Formula	Symmetry	Case	Theory	Remark	Highest zone-center phonon [cm⁻¹]	lab value
AgInGeSe₄	I-4	-	r2SCAN	without LO-TO splitting	273	-
ordered In₀.₂₅Ga₀.₂₅Al₀.₅N	P-42m	-	r2SCAN	without LO-TO splitting	691	-
Li₂MgSnS₄	P2/m	on the lattice of Li2MgSnSe4	PET-OMat-S (machine-learned potential)	without LO-TO splitting	305	-
RhAg	Pm-3m	-	r2SCAN	without LO-TO splitting	200	-
Rb₃TaO₈	I-42m	-	PET-OMAD-S (machine-learned potential)	without LO-TO splitting	885	highest zone-centre phonon = 831 cm⁻¹ (powder, room-temperature Raman)
CuAlCOCl4	P-1	+1% uniaxial strain along [100]	rVV10	without LO-TO splitting	2078	-
ordered AlP₀.₇₅As₀.₂₅	R3m	-0.5% biaxial strain in the (0001) plane	PBEsol	without LO-TO splitting	457	-
Ga4Al2BSb7	R3m	-	PET-OMAD-S (machine-learned potential)	without LO-TO splitting	537	-
Fe₂InB₂	Cmmm	-	MACE-MPA-0 (machine-learned potential)	not the ground state; without LO-TO splitting	904	-
Rb2InBi	Cmcm	on the lattice of Rb2AuBi	PBEsol	without LO-TO splitting	136	-
Na2Cd2SSe2	C2/m	-	PET-OMAD-S (machine-learned potential)	without LO-TO splitting	321	-
TiPtGa	P63/mmc	-	optB88-vdW	without LO-TO splitting	266	-
SrZrO₂Se	P4mm	-	PET-OMAD-S (machine-learned potential)	without LO-TO splitting	474	-
LiYTe₂	I4₁/amd	-	r2SCAN+D3(BJ)-ATM	without LO-TO splitting	166	-
AlPSiS	P3m1	-	PET-MAD-S 1.6+D3(BJ) (machine-learned potential)	without LO-TO splitting	505	-
ordered Hg₀.₅Mg₀.₅Se₀.₇₅Te₀.₂₅	P-4m2	-	HSE06	without LO-TO splitting	294	-